How well do first-principles methods describe NaSO2 (P2/c)?

### Volume
| source | value | notes |
|---|---|---|
| PBEsol | 15.08 Å³/atom | calculated |
| r2SCAN+rVV10 | 14.26 Å³/atom | calculated |
| r2SCAN | 14.79 Å³/atom | calculated |
| MACE-MPA-0 (machine-learned potential) | 16.21 Å³/atom | calculated |
| experiment | 15.05 Å³/atom | diffraction |

### Density
| source | value | notes |
|---|---|---|
| r2SCAN+rVV10 | 2.53 g/cm³ | calculated |
| PBEsol | 2.396 g/cm³ | calculated |
| r2SCAN | 2.44 g/cm³ | calculated |
| experiment | 2.37 g/cm³ | - |

### Formation energy
| source | value | notes |
|---|---|---|
| PBEsol | -1.505 eV/atom | calculated |
| r2SCAN | -1.538 eV/atom | calculated |
| r2SCAN+rVV10 | -1.572 eV/atom | calculated |
| MACE-MPA-0 (machine-learned potential) | -1.592 eV/atom | calculated |
| experiment | -1232 kJ/mol for Na2S2O4, or -1.596 eV/atom | formation enthalpy, 298.15 K, evaluated thermochemical data |